Computed values

Neutral v_{N} (site 4 of 6) in Al2Ga3InN6 (space group P3m1) (supercell of 36 atoms) was studied in PBEsol+D3 (remark: doubtful), where its total spin moment per cell equals 0.945 Bohr magnetons.

Within PET-MAD-S 1.6 (machine-learned potential), the (001) surface plane of Zr2N2O (space group Pnma) (t_film = 12.6 Å) is found to have a surface energy γ of 2.23 J/m².

Within HSE06@PBE, AlIn2PAs2 (space group Cm) is found to have a computed VBM–CBM gap of 1.10 eV.

ordered Sn0.25Si0.75 (space group Fmm2) was studied in PBE, where its a-axis lattice constant equals 4.050 Å, its b lattice parameter equals 9.706 Å, its unit-cell parameter c equals 10.26 Å, its density ρ equals 3.343 g/cc, its average nearest-neighbour interatomic distance equals 2.432 Å and its d_min (non-H atoms only) equals 2.385 Å.

The (100) surface plane of Zn3Hg2MgO6 (space group C2) (t_film = 15.2 Å) was studied in PBEsol, where its IP equals 5.83 eV.

Within r²SCAN, the (110) surface plane of B20 AlPt (t_film = 3.4 Å) is found to have a D(E) averaged from about 0.2 eV below to about 0.2 eV above EF of 0.568 states/eV per atom.

Within PBE+D3, Li2H4O2BrCl (space group P21/m) is found to have a computed VBM–CBM gap of 5.01 eV.

Within PBE+D3(BJ), Al2AsSb (space group P-4m2) is found to have a computed largest energy gap near the Fermi level of 0.763 eV and a computed E_gap (HOMO-LUMO) of 0.763 eV.

Neutral Hf_{Nb} in NbHfS4 (space group P-3m1) (supercell of 24 atoms) was studied in PBE+D3(BJ), where its D(E) averaged from about 0.4 eV below to about 0.4 eV above EF equals 0.291 states/eV per atom.

Ni (nickel) (space group I4/mmm) (+1.5% biaxial strain in the (001) plane) was studied in LDA, where its D(E) averaged from about 0.4 eV below to about 0.4 eV above EF equals 1.648 states/eV per atom, its spin polarization P close to the Fermi level equals -63.27 % and its highest spin moment of any atom equals 0.652 Bohr magnetons. Experimentally, unstrained Ni (Fm-3m) has an ordered moment of 0.6 μB (for Ni, reduced to saturation at 0 K).

The (110) surface of thortveitite (Sc2Si2O7) (space group C2/m) (15.4 Å film) was studied in PBE, where its electron affinity equals 3.20 eV.

AlScGa2Se6 (space group R3) was studied in PBE, where its density ρ equals 5.030 g/cc, its average nearest-neighbour interatomic distance equals 2.565 Å, its a-axis lattice constant equals 6.613 Å, its unit-cell parameter c equals 17.92 Å, its mean nearest-neighbour (NN) distance of aluminum for a coordination number of 6 equals 2.575 Å and its mean nearest-neighbour (NN) distance of scandium for a coordination number of 6 equals 2.698 Å.